Task: estimate the r²SCAN result for a MgNb2Ir2(100) slab in P4/mbm (11.5-Å-thick slab).
Answer: work function Φ 4.09 eV

Task: estimate the GGA-PBEsol result for Mn2Rh3Ge in P-3m1.
Answer: DOS within ~0.2 eV of EF 0.307 states/eV per atom, spin polarization around the Fermi energy 60.04 %, shear modulus (VRH average) 95.83 GPa, E_Hill 250.7 GPa, elastic stiffness constant C11 362.0 GPa and elastic stiffness constant C12 159.0 GPa

Task: estimate the r2SCAN+rVV10 result for Y at the Ba position (YBa) (site 1 of 2) in BaTiO3 in C2221 (1 in every 6 substituted).
Answer: energy of substitution 0.25 eV

Q: What does BEEF-vdW give for an ordered MoP1.5As0.5(010) slab in Cm (9.4-Å-thick slab) (remark: doubtful: it includes the strain energy of another functional's geometry)?
A: The specific surface energy is 2.20 J m-2.

Q: What does MACE-MPA-0 (machine-learned potential) give for a neutral Nb-on-Ta antisite (NbTa) in ordered Ta0.5Nb0.5Ru2Co in P4/mmm (32-atom supercell, referenced to the pure elements)?
A: The formation enthalpy is 0.34 eV.

Task: estimate the HSE result for Gd2S3-type Y2O3.
Answer: formation enthalpy -3.68 eV per atom
Measurements on Y2O3 (cubic, Ia-3) find a formation enthalpy of -1905 kJ/mol (thermochemical tables).

Task: estimate the r²SCAN result for S substituting for O (site 3 of 3) in Sr2Ir3O8 in C2/m (1 in 16).
Answer: a-axis length 11.54 Å, length of lattice vector b 6.367 Å, unit-cell edge length c 5.475 Å, avg. dopant–NN distance (2 neighbors) 2.268 Å and change in average atomic volume 2.648 %

Task: estimate the HSE result for NiAl12 in Im-3.
Answer: DOS within ~0.4 eV of EF 0.343 states/eV per atom